Computed values

vdW-DF-cx run on Co2GeS4 in I-42m finished: largest on-site spin moment = 1.094 μ_B
r²SCAN run on NiC2N2SeS in Cm, +3% uniaxial deformation along [010], cell otherwise fixed finished: largest on-site spin moment = 1.471 μ_B
r2SCAN+rVV10 run on FeGeF6 in R-3 finished: largest on-site spin moment = 3.613 μ_B
HISS run on TiAgF6 in P-1 finished: largest on-site spin moment = 0.767 μ_B
HSE run on MgLu2CoO6 in R-3 finished: largest on-site spin moment = 0.983 μ_B
HSE run on Sr2CrNbO6 in C2/m (remark: not the ground state) finished: largest on-site spin moment = 2.556 μ_B
r²SCAN run on AcCuSeO6 in P312, cell parameters taken from AcCuTeO6 (remark: doubtful: two programs disagree under PBEsol) finished: largest on-site spin moment = 0.973 μ_B
r2SCAN+rVV10 run on CsAuMnTe2 in Cmme, cell parameters taken from CsAuHgTe2 finished: largest on-site spin moment = 4.550 μ_B
MS-PBEl run on MgLa2VO6 in R-3 finished: largest on-site spin moment = 0.936 μ_B
HSEsol run on SnVS3Se in P3m1 finished: largest on-site spin moment = 1.394 μ_B
HSE run on Cs2BaMnBr6 in P-3m1 finished: largest on-site spin moment = 4.680 μ_B
N12-SX run on Cs2MoOBr5 in I4mm, (001) biaxial strain, ε = -3% finished: largest on-site spin moment = 0.858 μ_B
r²SCAN run on Y3MoO6 in R-3 finished: largest on-site spin moment = 2.453 μ_B
HISS run on Sn2MnTe4 in C2/m (remark: doubtful: it relaxed to a cell whose proportions differ from the given one's by over 8%) finished: largest on-site spin moment = 4.741 μ_B
HSE06+D3(BJ) run on DySBr in Pmmn finished: largest on-site spin moment = 4.990 μ_B
r2SCAN+rVV10 run on AcCuF6 in C2/m, at 5 GPa finished: largest on-site spin moment = 1.239 μ_B
LDA run on CrGeF6 in P-1, cell parameters taken from CuGeF6 finished: largest on-site spin moment = 3.899 μ_B
EV93 run on CuCl3 in C2/m, -2.4% [001] uniaxial strain finished: largest on-site spin moment = 0.724 μ_B
HSE run on pyrochlore Lu2V2O7 in Fd-3m, -1.2% uniaxial strain along [110] finished: largest on-site spin moment = 0.877 μ_B, E_strain = 1.311 meV/atom, σ (uniaxial, tension positive) = -3.211 GPa; vs measured: unstrained Lu2V2O7 (Fd-3m): ordered moment 0.95 μB (powder, for V, 5 K, SQUID saturation moment per V)
HSE run on CuNiGe3O8 in Cm, (100) biaxial strain, ε = -0.75% finished: largest on-site spin moment = 1.739 μ_B, E_strain = 1.665 meV/atom, average of the two in-plane principal stresses (tension taken as positive) = -3.475 GPa
HSE06+D3(BJ) run on Sc3VO4Cl4 in Fmm2 finished: largest on-site spin moment = 1.647 μ_B
mTASK run on LaMnSbO6 in P312, (10-10) biaxial strain, ε = -1% finished: largest on-site spin moment = 3.146 μ_B
PBEsol0 run on InFeF6 in P-1, -1.5% uniaxial deformation along [11-20], cell otherwise fixed finished: largest on-site spin moment = 4.265 μ_B
r²SCAN run on Ra2LaOsO6 in Fm-3m (remark: not the ground state) finished: largest on-site spin moment = 1.622 μ_B